Task: estimate the r²SCAN result for Ag₂O (No. 136).
Answer: mass density 8.128 g/cm3, nearest-neighbor distance averaged over all atoms 2.185 Å, length of lattice vector a 5.575 Å, c-axis length 3.047 Å and Ag-site bond length averaged over the 3 nearest neighbours 2.279 Å
In experiments on Ag2O (Pn-3m), the density is 7143 kg/m³ (290 K).

Q: What does GGA-PBEsol give for GaF3 (R-3c)?
A: The mass density is 4.462 g/cm3, the nearest-neighbor distance averaged over all atoms is 1.900 Å, the length of lattice vector a is 4.987 Å, the c-axis length is 13.13 Å and the Ga-site bond length averaged over the 6 nearest neighbours is 1.900 Å.
When it is measured, the density is 4.47 g/cm³ (trigonal, heated in F2 at 630 C) and a = 5, c = 12.97 Å (VF3 type).

Q: What does r²SCAN give for Sc₃TlO (No. 221)?
A: The mass density is 6.725 g/cm3, the nearest-neighbor distance averaged over all atoms is 2.406 Å, the length of lattice vector a is 4.443 Å and the Tl-site bond length averaged over the 12 nearest neighbours is 3.142 Å.

Task: estimate the r²SCAN result for Zn₅MnPt₆ (No. 71) (remark: not the ground state).
Answer: mass density 15.05 g/cm3, nearest-neighbor distance averaged over all atoms 2.661 Å, length of lattice vector a 4.043 Å, lattice parameter b 6.992 Å, c-axis length 12.12 Å and Zn-site bond length averaged over the 12 nearest neighbours 2.733 Å

Task: estimate the r²SCAN result for La₄Pd₃Li (No. 25).
Answer: mass density 6.926 g/cm3, nearest-neighbor distance averaged over all atoms 2.973 Å, length of lattice vector a 4.012 Å, lattice parameter b 4.793 Å, c-axis length 11.00 Å and Pd-site bond length averaged over the 9 nearest neighbours 3.106 Å

Task: estimate the GGA-PBEsol result for Ta₃Ti₄ (No. 139).
Answer: mass density 10.34 g/cm3, nearest-neighbor distance averaged over all atoms 2.787 Å, length of lattice vector a 3.252 Å, c-axis length 22.32 Å and Ti-site bond length averaged over the 8 nearest neighbours 2.801 Å

Task: estimate the r²SCAN result for CsCl-type RuGa (biaxially strained by -0.75% in the (001) plane).
Answer: mass density 10.58 g/cm3, nearest-neighbor distance averaged over all atoms 2.592 Å, shortest center-to-vertex distance in the Ga coordination polyhedron 2.592 Å, longest Ga bond length in the first coordination shell 2.592 Å and out-of-plane strain ε⊥ for the (001) orientation 0.816 %

Task: estimate the r²SCAN result for Sn₆GeC₅ (No. 156).
Answer: mass density 6.350 g/cm3, nearest-neighbor distance averaged over all atoms 2.097 Å, length of lattice vector a 3.351 Å, c-axis length 22.72 Å and C-site bond length averaged over the 4 nearest neighbours 1.988 Å

Q: What does r²SCAN give for CoCu₂AuIn₂ (No. 115)?
A: The mass density is 10.49 g/cm3, the nearest-neighbor distance averaged over all atoms is 2.604 Å, the length of lattice vector a is 3.874 Å, the c-axis length is 6.458 Å and the Cu-site bond length averaged over the 9 nearest neighbours is 2.672 Å.

Task: estimate the r²SCAN result for Mg₂PdO₃ (No. 71).
Answer: mass density 5.588 g/cm3, nearest-neighbor distance averaged over all atoms 2.086 Å, length of lattice vector a 3.039 Å, lattice parameter b 4.288 Å, c-axis length 9.261 Å and Pd-site bond length averaged over the 6 nearest neighbours 2.238 Å

Task: estimate the r²SCAN result for HgIn2PbI3Cl (P1) (Cm order with 37% unlike pairs).
Answer: mass density 5.788 g/cm3 and nearest-neighbor distance averaged over all atoms 3.112 Å

Task: estimate the GGA-PBEsol result for RuVO₃ (No. 148).
Answer: mass density 6.709 g/cm3, nearest-neighbor distance averaged over all atoms 1.957 Å, length of lattice vector a 5.049 Å, c-axis length 13.45 Å and V-site bond length averaged over the 6 nearest neighbours 1.991 Å

Task: estimate the r²SCAN result for Fe6InSb (P4/mmm).
Answer: mass density 8.450 g/cm3, nearest-neighbor distance averaged over all atoms 2.708 Å, length of lattice vector a 3.830 Å, c-axis length 7.658 Å and Fe-site bond length averaged over the 12 nearest neighbours 2.708 Å

Q: What does GGA-PBEsol give for Gd₃HfO (No. 115)?
A: The mass density is 10.11 g/cm3, the nearest-neighbor distance averaged over all atoms is 2.588 Å, the length of lattice vector a is 4.782 Å, the c-axis length is 4.784 Å and the Hf-site bond length averaged over the 12 nearest neighbours is 3.382 Å.

Task: estimate the GGA-PBEsol result for AlSb₂Se (No. 2).
Answer: mass density 5.462 g/cm3, nearest-neighbor distance averaged over all atoms 2.632 Å, length of lattice vector a 3.995 Å, lattice parameter b 6.992 Å, c-axis length 8.358 Å and Al-site bond length averaged over the 4 nearest neighbours 2.561 Å

Q: What does GGA-PBEsol give for AuGaTeSe (No. 99)?
A: The mass density is 9.035 g/cm3, the nearest-neighbor distance averaged over all atoms is 2.684 Å, the length of lattice vector a is 3.957 Å, the c-axis length is 11.11 Å and the Ga-site bond length averaged over the 6 nearest neighbours is 2.781 Å.

Task: estimate the r²SCAN result for GaAl₄BAs₆ (No. 156).
Answer: mass density 4.127 g/cm3, nearest-neighbor distance averaged over all atoms 2.357 Å, length of lattice vector a 3.921 Å, c-axis length 19.28 Å and Ga-site bond length averaged over the 4 nearest neighbours 2.426 Å

Task: estimate the GGA-PBEsol result for Ca3CrN3 (Cmcm).
Answer: mass density 3.388 g/cm3, nearest-neighbor distance averaged over all atoms 2.029 Å, length of lattice vector a 8.311 Å, lattice parameter b 10.12 Å, c-axis length 4.996 Å and Cr-site bond length averaged over the 3 nearest neighbours 1.762 Å
When it is measured, a = 8.503, b = 10.284, c = 5.032 Å (diffraction, on the paper's own axes).

Q: What does r²SCAN give for ordered InP₀.₄As₀.₄Sb₀.₂ (No. 5)?
A: The mass density is 5.281 g/cm3, the nearest-neighbor distance averaged over all atoms is 2.607 Å, the length of lattice vector a is 13.64 Å, the lattice parameter b is 6.117 Å, the c-axis length is 9.651 Å and the conventional-cell β is 134.9 degrees.

Q: What does HSE give for Cd₃Mg₃Se₂Te₄ (No. 8)?
A: The mass density is 4.636 g/cm3, the nearest-neighbor distance averaged over all atoms is 2.688 Å, the length of lattice vector a is 16.61 Å, the lattice parameter b is 4.509 Å, the c-axis length is 10.70 Å and the conventional-cell β is 105.5 degrees.

Task: estimate the HSE result for CdAl₂O₄ (No. 74).
Answer: mass density 5.195 g/cm3, nearest-neighbor distance averaged over all atoms 1.881 Å, length of lattice vector a 5.795 Å, lattice parameter b 6.036 Å, c-axis length 8.421 Å and mean radius of the first coordination shell around the aluminum site 1.924 Å

Q: What does r²SCAN give for AgGeSeF (P4/nmm)?
A: The mass density is 6.577 g/cm3, the nearest-neighbor distance averaged over all atoms is 2.576 Å, the length of lattice vector a is 3.891 Å, the c-axis length is 9.289 Å and the Ge-site bond length averaged over the 4 nearest neighbours is 2.381 Å.

Task: estimate the r²SCAN result for Mn₂Co₃Si (No. 164).
Answer: mass density 7.863 g/cm3, nearest-neighbor distance averaged over all atoms 2.420 Å, length of lattice vector a 3.966 Å, c-axis length 4.880 Å and Si-site bond length averaged over the 8 nearest neighbours 2.430 Å

Q: What does GGA-PBEsol give for ordered Sn₀.₂Ge₀.₈Te (No. 12)?
A: The mass density is 6.530 g/cm3, the nearest-neighbor distance averaged over all atoms is 2.943 Å, the length of lattice vector a is 14.01 Å, the lattice parameter b is 4.220 Å, the c-axis length is 10.36 Å and the conventional-cell β is 119.5 degrees.